First-principles data

At the PBE level, alpha-lithium oxide (at 1.5 GPa) shows an electron effective mass m* of 0.52 m₀.
At the PBE level, MnFeCo6 (P4/mmm) (+2.4% biaxial strain in the (100) plane) shows a N(E) within ~0.2 eV of E_F of 1.462 states/eV per atom, a spin polarisation near the Fermi level of -19.15 % and a maximum atom-resolved spin moment of 2.586 Bohr magnetons.
At the rigid-ion Morse (force field) level, MgZnSnO₄ (Imma) (remark: without LO-TO splitting) shows a highest phonon wavenumber at q = 0 (without LO–TO splitting) of 783 cm^-1.
At the PBEsol level, TiHfO4 (F-43m) (-0.5% biaxial strain in the (001) plane) shows a mass per unit volume of 3.015 g/cc, an average nearest-neighbor distance ⟨d_NN⟩ of 1.824 Å, a minimum first-shell distance around Hf of 1.929 Å, a first-shell Hf bond distance (max.) of 1.929 Å and an ε_⊥ (normal to the (001) plane) of 0.787 %. Experiment gives unstrained TiHfO4 (Pbcn) a density of 7.21 g/cm³.
According to PET-OMat-S (machine-learned potential), Mn₂SeTe (P2/m) (+1.5% uniaxial strain parallel to [001]) has an elastic strain energy of 1.154 meV atom⁻¹ and a σ_uniaxial (tensile > 0) of 1.063 GPa.
According to MACE-MPA-0 (machine-learned potential), PbSrSn₂O₆ (P4/mmm) has a VRH shear modulus G of 81.79 GPa, a Young's modulus (Voigt–Reuss–Hill average) of 205.5 GPa, an elastic stiffness coefficient c11 of 260.8 GPa, an elastic stiffness coefficient c12 of 80.32 GPa, an elastic stiffness coefficient c13 of 80.13 GPa and an elastic stiffness coefficient c33 of 262.9 GPa.
According to PBEsol, GeBiSbTe₄ (C2/m) ((010) in-plane biaxial strain of +0.5%) has a cell volume per atom of 29.8 Å^3/atom.
At the r2SCAN level, HfGe₂Si₃N₈ (Pm) shows an electron effective mass m* of 0.41 m₀.
At the PBEsol level, Au₂AsCl (R3m) (constrained to the Au₂PCl lattice) shows a calculated E_g of 0.00 eV.
At the r2SCAN+D3(BJ) level, Sb4S3Se3 (P21/m) (+0.5% biaxial strain in the (001) plane) shows a calculated lowest direct band-gap energy E_dir of 1.174 eV. In experiments on Sb4S3Se3 (alloy, Pnma), the band gap is 1.33 eV (nanostructure, optical absorption).
According to MACE-MPA-0 (machine-learned potential), MnRh (Pm3̄m) ((001) in-plane biaxial strain of +1%) has a cell volume per atom of 14.3 Å^3/atom. In experiments on unstrained MnRh (Pm-3m), the volume is 14.20 Å³/atom (diffraction).
According to PBE, Cu2PbO2 (C2/c) (+6.75% shear strain between [100] and [010]) has an electron effective mass m* of 0.43 m₀.